1. SbAsP2 (space group P1, triclinic), +4.5% shear strain between [010] and [100]: MACE-MPA-0+D3(BJ) (machine-learned potential) lowest optical phonon at the zone centre (negative if imaginary) 77.20 cm⁻¹
2. AgCuCl2 (space group P3m1, trigonal), +3.6% biaxial strain in the (0001) plane: MACE-MPA-0+D3(BJ) (machine-learned potential) lowest optical phonon at the zone centre (negative if imaginary) 20.62 cm⁻¹
3. SrTiO2Se (space group Pmm2): DFT (r2SCAN) lowest optical phonon at the zone centre (negative if imaginary) -125.8 cm⁻¹
4. La2BiAlO6 (space group C2/m, monoclinic): SevenNet-0 (machine-learned potential) lowest optical phonon at the zone centre (negative if imaginary) 62.33 cm⁻¹
5. AuAlSb4O12 (space group P2/m, monoclinic): SevenNet-l3i5 (machine-learned potential) lowest optical phonon at the zone centre (negative if imaginary) 25.41 cm⁻¹
6. Co4GeSi3 (space group R3, rhombohedral): GFN1-xTB (tight binding) lowest optical phonon at the zone centre (negative if imaginary) 142.7 cm⁻¹
7. nitratine (sodium nitrate), +1.5% biaxial strain in the (0001) plane: DFT (PBEsol) lowest optical phonon at the zone centre (negative if imaginary) 70.55 cm⁻¹, mean electronic relative permittivity 2.273, long-wavelength refractive index (mean over directions) 1.508, birefringence (extraordinary less ordinary index) -0.231; vs experiment: unstrained NaNO3 (R-3c): size of the birefringence = 0.25 (single crystal, green light, optically negative); unstrained NaNO3 (nitratine, R-3c): refractive index = 1.5 (at 589 nm, mean refractive index)
8. PdAuSn8 (space group C222): SevenNet-0 (machine-learned potential) lowest optical phonon at the zone centre (negative if imaginary) 18.81 cm⁻¹
9. MgZn2HgSe4 (space group Pmm2), -0.5% biaxial strain in the (001) plane: MACE-MPA-0 (machine-learned potential) lowest optical phonon at the zone centre (negative if imaginary) 28.63 cm⁻¹
10. carbon (C) (space group R-3, rhombohedral): DFT (PBEsol) lowest optical phonon at the zone centre (negative if imaginary) 720.5 cm⁻¹
11. Heusler LaCu2In, -4.5% uniaxial strain along [111]: DFT (PBEsol) lowest optical phonon at the zone centre (negative if imaginary) 79.01 cm⁻¹
12. Y3C2Br (space group P-3m1, trigonal), -0.75% biaxial strain in the (0001) plane: PET-OMat-S (machine-learned potential) lowest optical phonon at the zone centre (negative if imaginary) 61.48 cm⁻¹
13. TaWMo2Se8 (space group Pmm2, orthorhombic): GFN1-xTB (tight binding) lowest optical phonon at the zone centre (negative if imaginary) 17.70 cm⁻¹
14. W2SO9 (space group Cmmm, orthorhombic): PET-OMat-S (machine-learned potential) lowest optical phonon at the zone centre (negative if imaginary) -719.1 cm⁻¹
15. RuIr3O8 (space group R-3, rhombohedral): MACE-MPA-0 (machine-learned potential) lowest optical phonon at the zone centre (negative if imaginary) 152.0 cm⁻¹
16. Zn2SeTe (space group P3m1), +4.5% shear strain between [11-20] and [1-100]: PET-OMAD-S (machine-learned potential) lowest optical phonon at the zone centre (negative if imaginary) 43.97 cm⁻¹
17. SnGe7 (space group Pmm2, orthorhombic): GFN1-xTB (tight binding) lowest optical phonon at the zone centre (negative if imaginary) 45.96 cm⁻¹
18. copper stannate (CuSnO3) (space group R32, rhombohedral): DFT (PBEsol) lowest optical phonon at the zone centre (negative if imaginary) 93.64 cm⁻¹
19. WMoPdSi3 (space group Amm2, orthorhombic): MACE-MPA-0 (machine-learned potential) lowest optical phonon at the zone centre (negative if imaginary) 70.36 cm⁻¹
20. NaCl-type sodium bromide, +1.5% biaxial strain in the (001) plane: PW91 lowest optical phonon at the zone centre (negative if imaginary) 110.2 cm⁻¹
21. CuAu-ordered GaAlN2, +1.5% shear strain between [110] and [001]: DFT (PBEsol) lowest optical phonon at the zone centre (negative if imaginary) 251.4 cm⁻¹, mean electronic relative permittivity 5.188; vs experiment: Al0.5Ga0.5N (alloy, P63mc): electronic permittivity = 4.4 (film, in the basal plane, infrared ellipsometry)
22. MnCoP (space group P-62m): MACE-MPA-0 (machine-learned potential) lowest optical phonon at the zone centre (negative if imaginary) 130.6 cm⁻¹
23. zinc blende aluminum phosphide (space group F-43m, cubic), +2.4% biaxial strain in the (110) plane: GFN1-xTB (tight binding) lowest optical phonon at the zone centre (negative if imaginary) 335.3 cm⁻¹
24. scandium aluminate (ScAlO3) (space group Cm, monoclinic): rigid-ion Morse (force field) lowest optical phonon at the zone centre (negative if imaginary) -40.75 cm⁻¹
25. Pb4TeSe3 (space group Pm-3m, cubic): DFT (PBEsol) lowest optical phonon at the zone centre (negative if imaginary) 10.20 cm⁻¹
26. ZrSiC2 (space group P3m1): DFT (r2SCAN) lowest optical phonon at the zone centre (negative if imaginary) 20.73 cm⁻¹, mean electronic relative permittivity 11.54, long-wavelength refractive index (mean over directions) 3.398
27. Ni4SiPd3 (space group Pm, monoclinic): PET-OMat-S (machine-learned potential) lowest optical phonon at the zone centre (negative if imaginary) 84.58 cm⁻¹
28. wurtzite silicon carbide, -1% biaxial strain in the (0001) plane: DFT (PBEsol) lowest optical phonon at the zone centre (negative if imaginary) 252.7 cm⁻¹, mean electronic relative permittivity 7.125; vs experiment: unstrained SiC (2H, P63mc): electronic permittivity = 6.51 (in the basal plane)
29. WSSe (space group P-3m1, trigonal), -0.75% uniaxial strain along [11-20]: PBE+D3(BJ) lowest optical phonon at the zone centre (negative if imaginary) 27.91 cm⁻¹, mean electronic relative permittivity 12.38, long-wavelength refractive index (mean over directions) 3.518
30. TiSiC2 (space group R3m, rhombohedral): DFT (r2SCAN) lowest optical phonon at the zone centre (negative if imaginary) 178.4 cm⁻¹
31. α-GeTe (space group R3m), -0.8% biaxial strain in the (11-20) plane: PET-OMat-S (machine-learned potential) lowest optical phonon at the zone centre (negative if imaginary) 92.54 cm⁻¹
32. Sn2GeSiO8 (space group P2/m, monoclinic), -3% biaxial strain in the (001) plane, other dimensions held: DFT (PBEsol) lowest optical phonon at the zone centre (negative if imaginary) 117.1 cm⁻¹, mean electronic relative permittivity 4.067, long-wavelength refractive index (mean over directions) 2.017